We ran PET-OMat-S+D3(BJ) (machine-learned potential) on orthorhombic AgK2Sb [Cmcm] (-0.75% strain applied along the [100] axis) and found that its V/N is 32.7 Å3/atom. In the lab, unstrained AgK2Sb (C2221) shows a volume of 33.97 Å³/atom (diffraction).